With DFT-PBE, we obtain for hexagonal close-packed Re (under biaxial strain of +3% in the (11-20) plane) a cell parameter a of 2.823 Å, a cell length c of 4.616 Å, a calculated density of 19.93 g cm⁻³, an average nearest-neighbour interatomic distance of 2.715 Å, a shortest Re–X distance (X in the first shell) of 2.715 Å and a d$_{max}$ from Re to its first coordination shell of 2.827 Å. Experimentally, unstrained Re (P63/mmc) has a density of 21.1 g/cm³ (at STP). Experimentally, unstrained Re (hcp, P63/mmc) has a = 2.761, c = 4.458 Å (X-ray diffraction).

With DFT-PBEsol, we obtain for rock-salt SnAs (Fm-3m) a cell parameter a of 5.717 Å, a calculated density of 6.881 g cm⁻³, an average nearest-neighbour interatomic distance of 2.859 Å, a shortest As–X distance (X in the first shell) of 2.859 Å and a d$_{max}$ from As to its first coordination shell of 2.859 Å. As measured, SnAs (Fm-3m) has a = 5.681 Å (NaCl type).

Calculations on Ti$_{2}$NbN$_{3}$ (Pmmm) with DFT-r2SCAN yield a cell parameter a of 3.037 Å, a length of lattice vector b of 4.308 Å, a cell length c of 9.138 Å, a calculated density of 6.408 g cm⁻³, an average nearest-neighbour interatomic distance of 2.137 Å and a shortest N–X distance (X in the first shell) of 2.098 Å.

With DFT-PBEsol, we obtain for NiAs-type MoN (P6$_{3}$/mmc) a cell parameter a of 2.829 Å, a cell length c of 5.651 Å, a calculated density of 9.322 g cm⁻³, an average nearest-neighbour interatomic distance of 2.160 Å, a shortest N–X distance (X in the first shell) of 2.160 Å and a d$_{max}$ from N to its first coordination shell of 2.160 Å. When MoN (phase not stated) is measured, the density is 9180 kg/m³.

With DFT-PBE, we obtain for AlB$_{2}$N$_{3}$ (Cm) a cell parameter a of 5.824 Å, a length of lattice vector b of 2.640 Å, a cell length c of 7.055 Å, a calculated density of 2.846 g cm⁻³, an average nearest-neighbour interatomic distance of 1.543 Å and a conventional unit-cell parameter β of 102.8 deg.

Calculations on monoclinic GaAlO3 (C2/m) (-2% biaxial strain in the (001) plane) with DFT-PBEsol yield a cell parameter a of 11.87 Å, a length of lattice vector b of 2.940 Å, a cell length c of 5.792 Å, a calculated density of 4.891 g cm⁻³, an average nearest-neighbour interatomic distance of 1.801 Å and a shortest Al–X distance (X in the first shell) of 1.756 Å.

Calculations on Sr$_{2}$TiNbO$_{6}$ (P4/mmm) ([001] axis strained uniaxially by +1.2%) with DFT-PBEsol yield a cell parameter a of 3.954 Å, a cell length c of 8.011 Å, a calculated density of 5.463 g cm⁻³, an average nearest-neighbour interatomic distance of 2.130 Å, a shortest Nb–X distance (X in the first shell) of 1.977 Å and a d$_{max}$ from Nb to its first coordination shell of 2.013 Å.

With PBE+D3(BJ), we obtain for AlB$_{5}$N$_{3}$P$_{3}$ (Cm) (under biaxial strain of -2.4% in the (001) plane) a cell parameter a of 12.50 Å, a length of lattice vector b of 2.858 Å, a cell length c of 9.055 Å, a calculated density of 2.616 g cm⁻³, an average nearest-neighbour interatomic distance of 1.603 Å and a shortest B–X distance (X in the first shell) of 1.397 Å.

Calculations on kesterite Cu$_{2}$ZnGeTe$_{4}$ (under biaxial strain of -0.8% in the (001) plane) with DFT-r2SCAN yield a cell parameter a of 5.974 Å, a cell length c of 12.10 Å, a calculated density of 5.966 g cm⁻³, an average nearest-neighbour interatomic distance of 2.574 Å, a shortest Zn–X distance (X in the first shell) of 2.632 Å and a d$_{max}$ from Zn to its first coordination shell of 2.632 Å. In experiments on unstrained Cu2ZnGeTe4 (stannite, I-42m), the density is 6.067 g/cm³ (300 K, X-ray).

Calculations on Sn$_{3}$Zn$_{3}$As$_{4}$ (P-42m) (P = 1 GPa) with DFT-PBE yield a cell parameter a of 6.410 Å, a cell length c of 6.336 Å, a calculated density of 5.434 g cm⁻³, an average nearest-neighbour interatomic distance of 2.693 Å, a shortest Zn–X distance (X in the first shell) of 2.573 Å and a d$_{max}$ from Zn to its first coordination shell of 2.620 Å.

With DFT-PBE, we obtain for Sr$_{2}$CaO$_{3}$ (P-3m1) (under biaxial strain of -2.4% in the (0001) plane) a cell parameter a of 3.508 Å, a cell length c of 8.944 Å, a calculated density of 4.587 g cm⁻³, an average nearest-neighbour interatomic distance of 2.499 Å, a shortest Ca–X distance (X in the first shell) of 2.451 Å and a d$_{max}$ from Ca to its first coordination shell of 2.451 Å.

With DFT-PBE, we obtain for LiZr$_{2}$NiIn (Cmmm) (under biaxial strain of -0.5% in the (001) plane) a cell parameter a of 10.08 Å, a length of lattice vector b of 10.38 Å, a cell length c of 3.524 Å, a calculated density of 6.542 g cm⁻³, an average nearest-neighbour interatomic distance of 2.637 Å and a shortest Zr–X distance (X in the first shell) of 2.558 Å.

With DFT-PBEsol, we obtain for fct FePt a cell parameter a of 2.689 Å, a cell length c of 3.731 Å, a calculated density of 15.45 g cm⁻³ and an average nearest-neighbour interatomic distance of 2.663 Å. Experiment gives FePt (P4/mmm) a = 2.72, c = 3.72 Å (tetragonal, primitive tetragonal cell, X-ray powder diffraction). Experiment gives FePt (tetraferroplatinum, tetragonal, P4/mmm) a density of 15.16 g/cm³.

With DFT-PBEsol, we obtain for alpha-BiFeO$_{3}$ a cell parameter a of 5.545 Å, a cell length c of 13.63 Å, a calculated density of 8.586 g cm⁻³, an average nearest-neighbour interatomic distance of 2.011 Å, a shortest Fe–X distance (X in the first shell) of 1.936 Å and a d$_{max}$ from Fe to its first coordination shell of 2.109 Å. Experimentally, it has a = 5.564, c = 13.835 Å (296 K, diffraction) and a density of 8.38 g/cm³ (bulk).

With DFT-PBE, we obtain for V$_{3}$InO$_{6}$ (R3) (spin-paired calculation) a cell parameter a of 6.050 Å, a cell length c of 21.51 Å, a calculated density of 2.656 g cm⁻³ and an average nearest-neighbour interatomic distance of 1.770 Å.

Calculations on Sn$_{5}$MgO$_{6}$ (P4mm) (P = 2 GPa) with r2SCAN+D3(BJ) yield a cell parameter a of 3.801 Å, a cell length c of 13.53 Å, a calculated density of 6.064 g cm⁻³, an average nearest-neighbour interatomic distance of 2.144 Å, a shortest Mg–X distance (X in the first shell) of 1.953 Å and a d$_{max}$ from Mg to its first coordination shell of 1.953 Å.